DFT results

HSE06 gives Hf3 In2 Ir2 Mg1 Ni1 (Amm2) an atomic volume of 18 Å³/atom. r2SCAN gives La3 O7 V2 (I4/mmm) (remark: not the ground state) an atomic volume of 13 Å³/atom. MS-B86bl predicts that C10H9IN2O (P-1) (remark: doubtful) has an electron effective mass m* of 3.28 m_0. r2SCAN gives Fe2 In1 Zr1 (P4/mmm) (remark: doubtful: it relaxed to a cell whose proportions differ from the given one's by over 8%) a computed band-gap energy of 0.0 eV. r2SCAN gives Cd1 Cl6 Ti1 (R-3) a strong-absorption onset (α = 10 μm⁻¹) of 2.411 eV, a R(589 nm) of 21.56 %, an optical constant n at 589 nm of 2.734, a k at 589 nm of 0.004, an optical constant n at 193 nm of 1.385 and a k at 193 nm of 1.063. r2SCAN gives Zr3V (Cmcm) an atomic volume of 21 Å³/atom. r2SCAN predicts that Ag3 Bi1 Se4 (I-42m) ((001) in-plane biaxial strain of +2.4%) has a strain component in the direction normal to (001) of -4.053 %. r2SCAN predicts that AlB2-type CrB2 (P6/mmm) (+3% biaxial strain in the (0001) plane) has a magnetic moment of 0.7 μB per atom. PBEsol predicts that N3 Nb2 V1 (R32) (+2.4% strain along [1-100], no Poisson relaxation) has a density of states within about 0.2 eV of the Fermi energy of 0.150 states/eV per atom, a ΔE vs. the undeformed cell of 9.703 meV per atom and a uniaxial normal stress (compression negative) of 13.14 GPa. WC predicts that RbLaS2 (R-3m) (on the lattice of RbLaSe2) has a computed band-gap energy of 2.7 eV. When RbLaS2 (R-3m) is measured, the band gap is 3.84 eV (doped, band edge in photoluminescence excitation). AM05 predicts that LaAu2Cd2 (I4/mmm) (on the lattice of LaAu2Zn2) has a density of states within about 0.2 eV of the Fermi energy of 0.488 states/eV per atom. AM05 gives O11 Sb4 Ta2 (P-1) ((001) in-plane biaxial strain of -1.5%) a computed band-gap energy of 2.6 eV.